{"compound": "TiTaRuAl", "space_group": "Pmmm", "method": "HSE06", "average volume per atom [Å3/atom]": 15.4}
{"compound": "CsKWO2F4", "space_group": "Cm", "method": "r²SCAN", "average volume per atom [Å3/atom]": 18.0}
{"compound": "LaTlS2", "space_group": "R3m", "method": "PET-OMAD-S (machine-learned potential)", "average volume per atom [Å3/atom]": 27.9}
{"compound": "copper(II) sulphide (CuS)", "space_group": "P63mc", "method": "PBEsol", "average volume per atom [Å3/atom]": 16.8, "expt.": "CuS (P63/mmc): volume 17.01 Å³/atom (diffraction)"}
{"compound": "SrHfNiAs2", "space_group": "I-4m2", "method": "r2SCAN+rVV10", "average volume per atom [Å3/atom]": 21.3}
{"compound": "dititanium nitride (Ti2N)", "space_group": "P-31m", "method": "PET-OMat-S (machine-learned potential)", "average volume per atom [Å3/atom]": 12.3, "expt.": "Ti2N (I41/amd): volume 12.58 Å³/atom (diffraction)"}
{"compound": "ordered Ge0.3Si0.7", "space_group": "R3m", "system": "ε_biax = +1.5% in the (0001) plane", "method": "PBEsol", "average volume per atom [Å3/atom]": 21.3}
{"compound": "Ca3In2As4", "space_group": "C2/m", "method": "SOGGA11", "average volume per atom [Å3/atom]": 29.8}
{"compound": "ordered Sn0.5Si0.5Pb", "space_group": "R3m", "method": "PET-OMat-S (machine-learned potential)", "average volume per atom [Å3/atom]": 35.5}
{"compound": "Hf2WAl3", "space_group": "R-3m", "system": "under uniaxial strain of +1.5% in the [0001] direction", "method": "r2SCAN+SOC", "average volume per atom [Å3/atom]": 17.5}
{"compound": "Sc3In2Al2N7", "space_group": "R-3m", "system": "ε_biax = +2% in the (0001) plane", "method": "PET-OMat-S (machine-learned potential)", "average volume per atom [Å3/atom]": 11.4}
{"compound": "ordered W0.5Mo1.5Nb", "space_group": "Cmmm", "method": "HSE06", "average volume per atom [Å3/atom]": 16.2}
{"compound": "zircon-type ScVO4", "space_group": "I41/amd", "method": "r²SCAN", "average volume per atom [Å3/atom]": 11.8, "expt.": "volume 11.79 Å³/atom (296 K, diffraction)"}
{"compound": "SrNbNO2", "space_group": "I4cm", "system": "under uniaxial strain of +1% in the [110] direction", "method": "HSE06", "average volume per atom [Å3/atom]": 13.4}
{"compound": "Tl3VSe3S", "space_group": "R3m", "method": "r2SCAN+SOC", "average volume per atom [Å3/atom]": 29.1}
{"compound": "BaMgAu2Zn", "space_group": "I-4m2", "method": "MACE-MPA-0 (machine-learned potential)", "average volume per atom [Å3/atom]": 24.6}
{"compound": "TiTaC", "space_group": "P21/m", "method": "optB88-vdW", "average volume per atom [Å3/atom]": 13.5}
{"compound": "CoIrPt4", "space_group": "C2/m", "method": "PBEsol", "average volume per atom [Å3/atom]": 14.2}
{"compound": "Ga3InP3Sb", "space_group": "Amm2", "method": "PBEsol", "average volume per atom [Å3/atom]": 23.4}
{"compound": "Mn3HgTe4", "space_group": "P1", "system": "under uniaxial strain of +1.5% in the [010] direction", "method": "HSE12s", "average volume per atom [Å3/atom]": 33.9}
{"compound": "ordered AlP0.6As0.4", "space_group": "R3m", "system": "ε_biax = +1.2% in the (0001) plane", "method": "PBEsol", "average volume per atom [Å3/atom]": 21.8}
{"compound": "C3Si7", "space_group": "R3m", "method": "MS-B86bl", "average volume per atom [Å3/atom]": 13.3}
{"compound": "Al2S2ClBr", "space_group": "Cm", "method": "PET-OMat-S+D3(BJ) (machine-learned potential)", "average volume per atom [Å3/atom]": 24.7}
{"compound": "La2YGe", "space_group": "P4/mmm", "method": "HSE12+SOC", "average volume per atom [Å3/atom]": 28.3}
{"compound": "Ga3BP4", "space_group": "R3m", "system": "under uniaxial strain of -1% in the [0001] direction", "method": "rVV10", "average volume per atom [Å3/atom]": 18.7}
{"compound": "V2IrRh5", "space_group": "I4/mmm", "method": "r²SCAN", "average volume per atom [Å3/atom]": 13.5}
{"compound": "Ru5Pt3", "space_group": "P-6m2", "method": "r²SCAN", "average volume per atom [Å3/atom]": 14.2}
{"compound": "MgLaAl2", "space_group": "P4/mmm", "method": "MACE-MPA-0 (machine-learned potential)", "average volume per atom [Å3/atom]": 23.5}
{"compound": "ScV2Ga4", "space_group": "I4/mmm", "method": "LDA", "average volume per atom [Å3/atom]": 14.7}
{"compound": "Zn2Y", "space_group": "P6/mmm", "method": "PBEsol", "average volume per atom [Å3/atom]": 19.3}
{"compound": "CaRh2O6", "space_group": "P-31m", "method": "HSE06", "remark": "doubtful", "average volume per atom [Å3/atom]": 12.6}
{"compound": "Mg2RhAlIn2", "space_group": "C2/m", "method": "HSE06", "average volume per atom [Å3/atom]": 19.6}